Crystal, Symmetry, System, Method, Remark, Result, experiment
MoSiC2, R3m, "(11-20) surface, 7.8 Å film", PBE, -, mean distance to the closest neighbouring atom 1.893 Å; z_max − z_min of the slab's atomic positions 6.478 Å; shortest interatomic contact 1.809 Å, -
orthorhombic boron thiophosphate, "I222, no. 23", -, PBE+D3(BJ), -, lattice constant a 5.243 Å; unit cell dimension b 5.480 Å; unit-cell parameter c 8.791 Å, "a = 5.25, b = 5.6, c = 9.04 Å (diffraction, on the paper's own axes)"
C14 HfAl₂, "P6₃/mmc, no. 194", "neutral B interstitial (Bᵢ), supercell of 36 atoms, under aluminum-rich conditions", PBEsol, doubtful: it includes the strain energy of another functional's geometry, ΔE_f 2.1 eV, -
monoclinic HfSnS₄, "P2₁, no. 4", -, PBEsol, -, lattice constant a 6.266 Å; unit cell dimension b 6.056 Å; unit-cell parameter c 6.755 Å, -
rhombohedral Al₆WO₁₂, "R3̄, no. 148", -, PBE, -, heat of formation -2.7 eV/atom, -
ScInN2, P3m1, "O substituting for N (site 4 of 6), 1 in 18", r2SCAN, -, energy of substitution -2.2 eV, -
Zr2N2S, P63/mmc, "neutral S vacancy, 30-atom cell, from the pure elements", PBEsol, -, ΔE_f 3.7 eV, -
TiSi3O8, P3m1, -, HSE06, -, theoretical E_gap 6.0 eV, -
Ir3Rh, I4/mmm, "neutral Rh vacancy, 32-atom cell, Rh-rich", LDA, doubtful: it includes the strain energy of another functional's geometry, ΔE_f 2.8 eV, -
Na2Au, I4/mcm, "(101) surface, 10.9 Å film", LDA, -, surface formation energy 0.5 J/m², -
Ga3B3As2N4, Cm, -, LDA, doubtful: it includes the strain energy of another functional's geometry, heat of formation -0.2 eV/atom, -
Fe3CoPdNi, Cm, -, PBEsol, -, V/N 12 Å³/atom, -
(100)-oriented tetragonal TiMoC surface, "I4̄m2, no. 119", d_slab = 4.3 Å, PET-OMAD-S (machine-learned potential), -, surface formation energy 2.2 J/m², -
(110)-oriented tetragonal RuCuAl₂ surface, "P4/mmm, no. 123", d_slab = 6.4 Å, PBE, -, workfunction 4.7 eV, -
Fe3InC, Pm-3m, "Al substituting for In, 25% Al", WC, -, density of states N(E) averaged over approximately E_F ± 0.4 eV 0.991 states/eV per atom; spin polarization around the Fermi energy -38.74 %; total spin magnetic moment of the cell 12.16 μB; largest atomic spin magnetic moment 1.071 μB, -
IrCu2Al3, C2/m, "Cd substituting for Al (14-fold site), 1 in 12", r2SCAN, doubtful: it includes the strain energy of another functional's geometry, energy of substitution 1.0 eV, -
CuGaS2, Cm, "Cl substituting for S (next to 3 Cu and 1 Ga), under -1% of biaxial strain in the (10-10) plane, 1 in 16", PBE, -, density of states N(E) averaged over approximately E_F ± 0.4 eV 0.153 states/eV per atom, -
PdHg, -, "slab cut parallel to the (110) plane, ~11 Å thick, outermost Hg replaced by In", r2SCAN, -, workfunction 4.5 eV, -
monoclinic Mg₂Hf₂ZrTiO₁₀, "Cm, no. 8", -, PBE, doubtful, CBM effective mass 5.72 m_e, -
(112̄0)-oriented rhombohedral LuYPCl surface, "R3m, no. 160", d_slab = 5.9 Å, PBEsol, -, density of states N(E) averaged over approximately E_F ± 0.2 eV 0.646 states/eV per atom, -
monoclinic Hf₄TeS₃O₂₀, "Pm, no. 6", -, SevenNet-l3i5 (machine-learned potential), -, V/N 17 Å³/atom, -
tetragonal Al₂AsSb, "P4̄m2, no. 115", -, PBEsol, -, lattice constant a 4.185 Å; unit-cell parameter c 5.919 Å, -
(001)-oriented scheelite lutetium orthovanadate surface, -, d_slab = 8.2 Å, PBE, doubtful: it includes the strain energy of another functional's geometry, surface formation energy 0.6 J/m², -
cubic Cs₂NbSbO₆, "Fm3̄m, no. 225", -, PBEsol, -, B_0 162 GPa, -